FHNa [C2/m]
functional: DFT-r2SCAN
total (electronic + ionic) dielectric constant: 3.4

Ba₂Br₂HgO₂ [C2/m]
functional: DSH
theoretical minimum direct band gap: 6.436 eV

AlB₄Sc [P6/mmm], 1 + 1 superlattice
functional: r2SCAN+D3(BJ)
ρλ figure of merit for c-axis transport: 8.010 10⁻¹⁶ Ω m²

Ge₂MoSi₂V [Cm]
functional: DFT-PBEsol
formation energy from the elements: -0.37 eV per atom

AsLi₃ [P6₃/mmc]
functional: PET-OMat-S (machine-learned potential)
volume per atom: 16.1 Å³/atom
observed: volume = 16.27 Å³/atom (diffraction)

Co₂GeNiSi [P6̄m2], at 6 GPa
functional: DFT-r2SCAN
ΔV/V: -2.746 %

B4N3P [Pm]
functional: DFT-PBEsol
remark: without LO-TO splitting
highest-frequency Γ mode without LO–TO splitting: 1079 1/cm

CHfNbSn [P6₃mc]
functional: DFT-r2SCAN
density of states within about 0.2 eV of the Fermi energy: 0.509 states/eV per atom

AlCuW [Imma]
functional: DFT-r2SCAN
calculated density: 11.39 g/cc
average nearest-neighbor distance: 2.533 Å
lattice parameter a: 4.776 Å
length of lattice vector b: 4.955 Å
c lattice constant: 6.760 Å
average W-site bond length (16 nearest neighbors): 2.868 Å

K₂PbSb₂Sn [P3m1], on the lattice of K2PbSnAs2
functional: DFT-HSE06
theoretical minimum direct band gap: 1.230 eV

AuNb₃ [P4/mmm]
functional: WC
resistivity–mean free path product in the basal plane: 9.431 10⁻¹⁶ Ω m²
ρλ figure of merit for c-axis transport: 7.885 10⁻¹⁶ Ω m²

ScTiAu2 [Pmma]
functional: rMS-RPBEl
density of states within about 0.2 eV of the Fermi energy: 0.742 states/eV per atom
spin polarisation near the Fermi level: 21.20 %
highest spin magnetic moment among all atomic sites: 0.512 μ_B

CaFH₃K₂ [Immm], -0.5% biaxial strain in the (001) plane
functional: DFT (LDA)
E(ε) − E(0): 0.216 meV/atom
average in-plane stress (σxx + σyy)/2 (tensile > 0): -0.406 GPa

CdPbS₃Sn [P3m1]
functional: DFT-r2SCAN
theoretical energy gap: 0.66 eV

AgIn₃Ir₂ [P4/mmm]
functional: DFT-r2SCAN
remark: without LO-TO splitting
highest-frequency Γ mode without LO–TO splitting: 184 1/cm

MgNa₂Se₄Zr [P2/m], +0.5% biaxial strain in the (010) plane
functional: HSE12
theoretical energy gap: 1.75 eV

AsCdPt₅ [P4/mmm], on the lattice of CdPt5P
functional: PET-OMat-S (machine-learned potential)
remark: without LO-TO splitting
highest-frequency Γ mode without LO–TO splitting: 245 1/cm

rhombohedral Sb [R3̄m]
functional: DFT-r2SCAN
remark: doubtful: the k-mesh, or the interpolation on it, may be too coarse
density of states within about 0.2 eV of the Fermi energy: 0.052 states/eV per atom

Fe2Ni2In [R-3m]
functional: SevenNet-0 (machine-learned potential)
formation energy from the elements: -0.01 eV per atom

Ba₃LaO₉Y₃ [R3]
functional: DFT-r2SCAN
total (electronic + ionic) dielectric constant: 19.5

Ta5Cr [C2/m], -2% uniaxial strain along [001]
functional: PET-OMat-S (machine-learned potential)
remark: without LO-TO splitting
highest-frequency Γ mode without LO–TO splitting: 220 1/cm

Au₂CdSn [Fm3̄m]
functional: HISS+SOC
volume per atom: 20.1 Å³/atom

Fe₆GeZn [P4/mmm]
functional: PBEsol+SOC
theoretical energy gap: 0.00 eV

AuY₃Zn₂ [P3̄m1]
functional: PET-OMAD-S (machine-learned potential)
bulk modulus B0: 71 GPa